Calculated properties

MgZnAs4 (space group F222) was studied in hybrid DFT (HSE06), where its ΔE<sub>f</sub> equals -0.28 eV/atom.
Within DFT (r2SCAN), Ca(ClO<sub>2</sub>)<sub>2</sub> (space group C2/m) is found to have a theoretical density of 2.81 g/cm3, a decomposition energy (negative if stable) of 323 meV/atom and an E<sub>coh</sub> of 3.16 eV/atom. As measured, Ca(ClO2)2 (phase not stated) has a density of 2.71 g/cm³ (298 K).
Within HSE06 with spin-orbit coupling, KHgBi (space group P-6m2) is found to have a HSE06+SOC band gap of 0.63 eV.
K<sub>2</sub>CuP (space group Cmcm) was studied in DFT (r2SCAN), where its magnetic moment per atom equals 0.00 Bohr magnetons per atom.
KIrH4 (space group P4/mmm) was studied in DFT (r2SCAN), where its V/N equals 10.7 Å³ per atom.
NaF (space group Cmme) was studied in r²SCAN+rVV10, where its theoretical density equals 2.54 g/cm3, its decomposition energy (negative if stable) equals 39 meV/atom and its E<sub>coh</sub> equals 3.95 eV/atom. In the lab, NaF (Fm-3m) shows a cohesive energy of 181.8 kcal/mol (experimental atomization energy per formula unit). In the lab, NaF (cubic, Fm-3m) shows a density of 2.79 g/cm³ (single crystal, 298 K).
Sr5Hg7Ti12O36 (space group Immm) was studied in r²SCAN with independent particles and HSE06's gap, at long wavelengths, where its long-wavelength birefringence in the independent-particle approximation equals 0.038 and its n(0) (IPA) equals 2.45.
Within DFT (r2SCAN), Sr3Al2Si2 (space group Immm) is found to have a theoretical density of 3.16 g/cm3, a decomposition energy (negative if stable) of -42 meV/atom, an E<sub>coh</sub> of 3.61 eV/atom and a DOS at the Fermi level of 0.27 per eV per atom.
KNa<sub>2</sub>TaSe<sub>4</sub> (space group I-42m) was studied in DFT (r2SCAN), where its magnetic moment per atom equals 0.00 Bohr magnetons per atom.
Within r²SCAN+rVV10, Ta<sub>2</sub>HS<sub>4</sub> (space group P-6m2) is found to have a ΔE<sub>f</sub> of -1.09 eV/atom.
Li2HgOF2 (space group Cmc21) was studied in DFT (r2SCAN), where its magnetic moment per atom equals 0.00 Bohr magnetons per atom.
Within the Wannier-Mott model (on r²SCAN's masses and permittivity), Sr<sub>2</sub>NiTiO<sub>6</sub> (space group Fm-3m) is found to have an exciton binding energy E<sub>b</sub> (Wannier–Mott model) of 0.034 eV and an exciton radius in the hydrogenic Wannier-Mott model of 21.2 Å.
BiSI (space group P4/nmm) was studied in r²SCAN+rVV10, where its ΔE<sub>f</sub> equals -0.35 eV/atom. When BiSI (Pnma) is measured, the formation enthalpy is -116.3 kJ/mol (powder, 298 K, decomposition pressure measurements).
Within DFT-PBE, CaSn<sub>3</sub> (space group Pm-3m) is found to have a ΔE<sub>f</sub> of -0.39 eV/atom. Experimentally, it has a formation enthalpy of -43 kcal/mol (298 K).
Within HSE06+D3, (C<sub>4</sub>H<sub>5</sub>O<sub>2</sub>N<sub>3</sub>)(NH<sub>3</sub>) (space group P1) is found to have a ΔE<sub>f</sub> of -0.42 eV/atom.
Na2B2Se7 (space group C2/c) was studied in r²SCAN+rVV10, where its V/N equals 23.2 Å³ per atom. Measurements on it find a volume of 23.54 Å³/atom (diffraction).
LuPd<sub>2</sub>Au (space group P4/mmm) was studied in DFT (r2SCAN), where its V/N equals 17.2 Å³ per atom.
Within rev-vdW-DF2, MgIn<sub>2</sub>Te<sub>4</sub> (space group I-4) is found to have a theoretical density of 5.11 g/cm3 and a decomposition energy (negative if stable) of -16 meV/atom. When MgIn2Te4 (β-Cu2HgI4 type, I-42m) is measured, the density is 5.39 g/cm³.
Within r²SCAN+rVV10, KAsF<sub>6</sub> (space group F-43m) is found to have a ΔE<sub>f</sub> of -2.64 eV/atom.
Within r²SCAN+rVV10, TlSrBiCl<sub>6</sub> (space group Imm2) is found to have a calculated minimum vertical gap between the valence and conduction bands of 3.01 eV.
Within DFT (r2SCAN), SiN<sub>2</sub> (space group Pa-3) is found to have a theoretical density of 4.26 g/cm3, a decomposition energy (negative if stable) of 375 meV/atom and an E<sub>coh</sub> of 5.37 eV/atom.
CsCu<sub>3</sub>O<sub>2</sub> (space group P-3m1) was studied in an independent-particle absorption spectrum (r²SCAN, shifted to HSE06's gap), where its IPA optical dielectric constant equals 4.14, its long-wavelength birefringence in the independent-particle approximation equals 0.319, its n(0) (IPA) equals 2.04, its Abbe number (ν<sub>d</sub>) equals 9.1, its polarization anisotropy of the absorption onset equals 1.04 eV and its calculated absorption onset offset E<sub>onset</sub> − E<sub>g</sub> equals 0.15 eV.
BiBr<sub>2</sub>F (space group Cmcm) was studied in hybrid DFT (HSE06), where its calculated energy band gap equals 2.42 eV.
Within r²SCAN+rVV10, Rb2LuInF6 (space group Fm-3m) is found to have a theoretical density of 4.72 g/cm3, a decomposition energy (negative if stable) of 139 meV/atom and an E<sub>coh</sub> of 4.68 eV/atom.